Calculated properties

We ran MACE-MPA-0 (machine-learned potential) on neutral V_Si (site 2 of 4) in Ge3 Si2 Sn2 [P1] (42-atom cell, chemical potentials of the pure elements) and found that its E_form is 0.76 eV. We ran DFT (r2SCAN) on silver gold indium antimonide (Ag5AuIn4Sb4) [P-1] (remark: doubtful: the cells may differ in a second way, such as a distortion that only some of them made, so their differences needn't come from the stated change) and found that its ρ is 8.259 g/cm3, its lattice parameter a is 6.816 Å, its b is 6.881 Å and its unit-cell edge length c is 7.967 Å. We ran r2SCAN+SOC on Cd_Ag in intermetallic PtPd9Ag2 [P4/mmm] (1/4 substitution) and found that its DOS near E_F (about ±0.4 eV) is 1.170 states/eV per atom. We ran hybrid DFT (HSE06) on Bi2 F1 In1 O4 (010) [C2/m] (thickness t = 8.5 Å) and found that its calculated E_g is 2.85 eV. When a neutral Y vacancy in YTiIr2Al [I-4m2] (25-atom cell) is calculated with HISS, the DOS near E_F (about ±0.4 eV) is 0.479 states/eV per atom. When SrCaMg4Ag2 [Pmm2] is calculated with PET-OMat-S (machine-learned potential), the volume per atom is 26.4 A^3/atom. We ran hybrid DFT (HSE06) on neutral Ru_Si (site 1 of 2) in ruthenium cobalt nickel silicide (RuCoNi2Si8) [I4/mmm] (24-atom cell, chemical potentials of the pure elements) (remark: doubtful: it includes the strain energy of another functional's geometry) and found that its E_form is 0.99 eV. We ran r2SCAN+rVV10 on Sc_Cu in intermetallic Cu2Al3 [P-3m1] (1/18 substitution) and found that its DOS near E_F (about ±0.4 eV) is 0.302 states/eV per atom. We ran PET-OMAD-S (machine-learned potential) on In3Al2PN3As [Pm] and found that its ΔE_f is -0.22 eV per atom. When Ag1 Cu1 O1 Te1 (100) [P4/nmm] (thickness t = 3.8 Å) is calculated with SG4, the workfunction is 4.81 eV. We ran hybrid DFT (HSE06) on MgRhPdZn [F-43m] and found that its DOS near E_F (about ±0.4 eV) is 0.209 states/eV per atom. We ran LDA (VWN) on Pt_Ir in fcc iridium (1/27 substitution) and found that its DOS near E_F (about ±0.4 eV) is 0.942 states/eV per atom. When La4 Pt1 Se1 Te2 [Imma] is calculated with DFT (r2SCAN), the DOS near E_F (about ±0.4 eV) is 0.713 states/eV per atom. We ran DFT (r2SCAN) on intermetallic CoGa2 [Cmcm] and found that its DOS near E_F (about ±0.4 eV) is 0.377 states/eV per atom. We ran BEEF-vdW on yttrium indium tin carbide (Y4InSnC2) [P-6m2] and found that its DOS near E_F (about ±0.2 eV) is 0.536 states/eV per atom. When intermetallic SrCaAuAl (010) [Amm2] (thickness t = 4.4 Å) is calculated with DFT (PBEsol), the calculated E_g is 0.00 eV. When intermetallic SrRh2Al2 [P4/nmm] is calculated with DFT-LDA (remark: doubtful: it includes the strain energy of another functional's geometry), the ΔE_f is -0.75 eV per atom. When intermetallic YScPd4Sn2 (11-20) [R-3m] (thickness t = 9.3 Å) is calculated with DFT (PBEsol), the workfunction is 3.79 eV. We ran DFT (r2SCAN) on a (001) film of CoPt (about 7 Å thick, with Rh for the outermost Pt) and found that its workfunction is 4.75 eV. When gadolinium titanium carbide (GdTi7C8) [Fmmm] (dopants on nearby sites) is calculated with DFT (PBEsol), the DOS near E_F (about ±0.4 eV) is 0.212 states/eV per atom, the spin polarisation near the Fermi level is 1.28 %, the total magnetic moment per cell is 13.56 Bohr magnetons, the highest spin magnetic moment among all atomic sites is 6.740 Bohr magnetons and the defect pairing energy (negative when pairing is favourable) is -0.412 eV. We ran DFT (r2SCAN) on Hf_Ni in wolframite-type nickel(II) molybdate (1/4 substitution) (remark: not the ground state) and found that its lattice parameter a is 4.670 Å, its b is 5.653 Å, its unit-cell edge length c is 4.935 Å, its average distance from the impurity site to the 6 nearest atoms is 2.073 Å and its relative change in mean atomic volume is 3.521 %. Experiment gives MgGeO3 (Pbca) an optical gap of 5.68 eV (polycrystal, 295 K, diffuse reflectance). When clinopyroxene MgGeO3 [C2/c] is calculated with r2SCANh, the calculated maximum gap around the Fermi energy is 4.366 eV and the calculated energy gap between occupied and unoccupied states is 4.366 eV. When neutral V_Ag in scandium manganese silver carbide (Sc2MnAgC) [P4/mmm] (30-atom cell, chemical potentials of the pure elements) is calculated with SevenNet-l3i5 (machine-learned potential) (remark: not the ground state), the E_form is 1.08 eV. When the (11-20) surface plane of sodium gallium silicide (NaGaSi) [P63/mmc] (thickness t = 8.2 Å) is calculated with r2SCAN+D3(BJ), the surface energy σ is 1.08 J/m^2. We ran TM on ZnSnPSb [Cc] and found that its calculated E_g is 0.42 eV. When intermetallic Ti2TaMo3 (110) [P4mm] (thickness t = 4.4 Å) is calculated with DFT (r2SCAN), the surface energy σ is 2.50 J/m^2. When intermetallic Y3NiIn3Sn2 (10-10) [P-62m] (thickness t = 19.5 Å) is calculated with DFT (r2SCAN), the surface energy σ is 0.78 J/m^2. When antimony oxysulfide (Sb2OS2) [Cmc21] is calculated with rSCAN, the calculated minimum direct band gap is 0.674 eV. We ran DFT (r2SCAN) on intermetallic Ti3CuAl2 (001) [P2/m] (thickness t = 20.5 Å) and found that its mean nearest-neighbour distance is 2.726 Å, its geometric slab thickness excluding atomic radii is 18.58 Å and its smallest interatomic separation is 2.656 Å. When tantalum platinum germanide (TaPtGe) [P21/m] is calculated with SOGGA, the volume per atom is 15.7 A^3/atom. We ran DFT (r2SCAN) on Ba3Pd2Ge4 [C2/m] and found that its calculated E_g is 0.00 eV. When the (100) surface of Ba2CrO3F [P4/nmm] (7.9 Å film) is calculated with hybrid DFT (HSE06), the CBM depth below vacuum is 1.09 eV.